Task: estimate the DFT-r2SCAN result for Fe2SbTe3 in Pm.
Answer: net magnetic moment μ 0.00 μ_B/atom

Q: What does DFT-HSE06 give for Cs2PdBiAs in P2_1/m?
A: The computed E_g is 1.26 eV.

Q: What does r²SCAN+U give for BaMnO2 in C2/c?
A: The computed lowest direct bandgap is 1.78 eV.

Q: What does r²SCAN+U give for Y2Cr3O12 in R32 (element: Li)?
A: The average lithium insertion voltage is 3.00 V and the interstitial lithium storage capacity is 147 mAh/g.

Q: What does r²SCAN+rVV10 give for CsCuCl3 in P2_12_12_1 (remark: the magnetic order is undecided)?
A: The net magnetic moment μ is 0.00 μ_B/atom.

Q: What does r²SCAN+rVV10 give for BaGa4Te5 in C2/m?
A: The average volume per atom is 35.2 A^3/atom.

Task: estimate the r²SCANh result for Ba2YNbO6 in Fm-3m.
Answer: computed lowest direct bandgap 4.38 eV, density 6.10 g/cm³ and E_compound − E_competing phases -69 meV per atom
Experiment gives it a band gap of 3.8 eV (powder, diffuse reflectance) and a density of 6.11 g/cm³.

Task: estimate the PBEsol, Reuss's bound at 300 K result for SnGe4Te5 in R3m.
Answer: PBEsol Reuss bulk modulus K_R at 300 K 41 GPa

Q: What does DFT-r2SCAN give for LaPtSi in P-6m2?
A: The computed E_g is 0.00 eV.
Experiment gives LaPtSi (tI12, I41md) a band gap of 0 eV (a metal, no gap).

Task: estimate the DFT-r2SCAN result for rhombohedral LaNiO3.
Answer: ΔH_f -2.49 eV per atom

Task: estimate the DFT-r2SCAN result for AuVS2 in P63/mmc (no spin).
Answer: ΔH_f -0.83 eV per atom

Task: estimate the DFT-PBE result for RbAu2 in Fd-3m.
Answer: density 10.68 g/cm³, E_compound − E_competing phases 95 meV per atom, cohesive energy of the solid 2.49 eV per atom and N(E_F) 0.32 per eV per atom

Task: estimate the DD-RSH-CAM with spin-orbit coupling result for Fr3AlCl6 in R-3c.
Answer: computed E_g 7.89 eV

Q: What does r²SCAN+U give for SrMnIrO6 in P312?
A: The energy by which FM order is favored over the best competing order is -116 meV per magnetic atom.

Task: estimate the DFT-r2SCAN result for CrB2O6 in I4_1.
Answer: density 1.87 g/cm³ and cohesive energy of the solid 5.73 eV per atom

Task: estimate the r²SCAN+U result for LiTiF4 in I4_1md.
Answer: density 3.21 g/cm³ and E_compound − E_competing phases 22 meV per atom

Task: estimate the DFT-HSE06 result for Sr3Co2O5I2 in C2/m.
Answer: computed E_g 1.57 eV

Q: What does DFT-PBE give for VF2 in P4_2/mnm?
A: The ΔH_f is -2.45 eV per atom.

Q: What does HSEsol give for AlBAs2 in I-42d?
A: The computed lowest direct bandgap is 1.32 eV, the density is 4.45 g/cm³ and the E_compound − E_competing phases is 141 meV per atom.

Q: What does r²SCAN+U+rVV10 give for CrNb2O6 in P4_2/mnm?
A: The ΔH_f is -2.79 eV per atom.

Q: What does DFT-r2SCAN give for Na7Bi3O10 in P-1?
A: The ΔH_f is -1.50 eV per atom.

Task: estimate the DFT-HSE06 result for Li3CoO3 in P1.
Answer: computed E_g 4.09 eV

Task: estimate the DFT-HSE06 result for K2NaAlH5 in C2/m.
Answer: computed E_g 0.45 eV

Q: What does r²SCAN+U give for Li5Cr8Mo3O19 in P1?
A: The density is 5.01 g/cm³ and the E_compound − E_competing phases is 64 meV per atom.